Simulation summary

With PBEsol, we obtain for TaZn3 [P-6m2] a mean atomic volume of 15.2 A^3/atom.
Calculations on HfZrCN [I41md] with HSE06 (remark: without LO-TO splitting) yield a maximum zone-center phonon frequency (no LO-TO splitting) of 600 cm^-1.
Calculations on Mo2CSi [Pmm2] with LDA yield a mean atomic volume of 12.4 A^3/atom.
With SevenNet-0 (machine-learned potential), we obtain for BaMnSb [P4/nmm] (remark: not the ground state) a bulk modulus of 34 GPa.
As measured, Ag2VPO6 (C2/m) has a = 12.431, b = 6.298, c = 6.3 Å (single crystal, single-crystal X-ray diffraction, on the paper's own axes). Calculations on Ag2VPO6 [C2/m] (biaxial ε_∥ = -1%, (010) plane) with r2SCAN yield a unit-cell parameter a of 12.21 angstrom, a b-axis lattice constant of 6.281 angstrom, a c of 6.269 angstrom, a density of 5.438 g cm⁻³, a mean NN distance of 1.709 angstrom and a min. V–1NN distance of 1.625 angstrom.
Calculations on Hf2GeS4Se2 [Cm] (-1.5% strain applied along the [010] axis) with vdW-DF yield an energy difference ΔE with respect to the unstrained lattice of 1.972 meV/atom and a uniaxial stress (tension positive) of -1.667 GPa.
Calculations on Ba3Be3AsP2H3 [R3] with r2SCAN+D3(BJ)-ATM yield a static k value of 13.9.
In the lab, unstrained MnZrF6 (cubic, ordered ReO3 type, Fm-3m) shows a density of 3.177 g/cm³ (X-ray density). With HSE06, we obtain for cubic MnZrF6 (biaxial ε_∥ = -1%, (001) plane) a density of 3.124 g cm⁻³, a mean NN distance of 2.013 angstrom, a min. F–1NN distance of 2.000 angstrom, a largest F–ligand distance in the first coordination shell of 2.134 angstrom and a (001) out-of-plane strain of 0.345 %.
Calculations on Ba2Cu3Se5 [Cmmm] with HISS yield a mean atomic volume of 27.6 A^3/atom.
Calculations on K3MgCoBiO6 [C2] with HSE06 yield a density of 5.137 g cm⁻³, a mean NN distance of 2.267 angstrom, a unit-cell parameter a of 5.572 angstrom, a b-axis lattice constant of 9.666 angstrom, a c of 6.342 angstrom and a ∠(a, c) of the conventional cell of 106.9 °.
With LDA, we obtain for Ga5AlP6 [P3m1] a calculated band gap E_g of 1.38 eV.
With PBEsol+SOC, we obtain for MnGa [Cmcm] (+1.2% shear strain between [100] and [010]) a density of states within about 0.2 eV of the Fermi energy of 0.727 states/eV per atom, a maximum local spin moment of 2.915 μ_B and a magnitude of the largest atomic orbital magnetic moment of 0.017 μ_B.
With LDA, we obtain for TeSe2 [C2/m] a calculated band gap E_g of 0.00 eV.
With N12, we obtain for BaPd2Al [Pmmn] (remark: doubtful) a density of states within about 0.2 eV of the Fermi energy of 0.421 states/eV per atom.
With HSE06, we obtain for CaRu2P2 [I4/mmm] a density of states within about 0.2 eV of the Fermi energy of 0.204 states/eV per atom.
Calculations on orthorhombic CaGeO3 perovskite (+0.5% strain applied along the [001] axis) with HISS yield a calculated E_g^dir of 4.867 eV.